CsVN2 (space group Fd-3m) / LDA / volume 17 Å³/atom
L10 AuCu / r2SCAN (remark: without LO-TO splitting) / highest zone-center phonon frequency 191 cm-1
Pb₂Cd₂S₃Se (space group R-3m, no. 166) / PBEsol / mean electron effective mass 0.20 m_e
In3AlSb2As2 (space group R3m), +2.4% biaxial strain in the (0001) plane, other dimensions held / r2SCAN / theoretical band gap 0.0 eV
Cd2BeSSe2 (space group P3m1) / HSE06 / theoretical smallest direct gap 2.009 eV / hole mass (harmonic mean over directions) 0.380 m_e
Pb4SSe3 (space group R3m) / TASK / hole mass (harmonic mean over directions) 0.687 m_e
CsO (caesium peroxide) (space group Cmce, no. 64) / GAM / volume 28 Å³/atom; vs expt.: CsO (Immm): volume = 26.11 Å³/atom (diffraction)
Y₃Zn₂Ga (space group P4/mmm, no. 123) / HSEsol / density of states within about 0.2 eV of the Fermi level 0.578 states/eV per atom
Hg2Mg4S3Se3 (space group P3m1) / PBEsol / mean electron effective mass 0.12 m_e
NaGaO₂ (sodium metagallate) (space group R-3m, no. 166), +3% biaxial strain parallel to (0001), zero out-of-plane strain / PET-OMat-S (machine-learned potential) / lowest optical phonon at the zone centre (negative if imaginary) 143.8 cm⁻¹
InNbO₄ (indium orthoniobate) (space group I-4m2, no. 119) / r2SCAN / lowest optical phonon at the zone centre (negative if imaginary) 46.21 cm⁻¹ / mean lattice thermal conductivity at 300 K 4.125 W/(m K) / lattice thermal conductivity across the c axis at 300 K 5.558 W/(m K) / lattice thermal conductivity along the c axis at 300 K 1.259 W/(m K) / mean lattice thermal conductivity at 300 K with a single isotope of each element 4.126 W/(m K)
ZrSnO₄ (space group Cmmm, no. 65), under 8 GPa pressure / G0W0+BSE / refractive index at 589 nm with excitons 2.061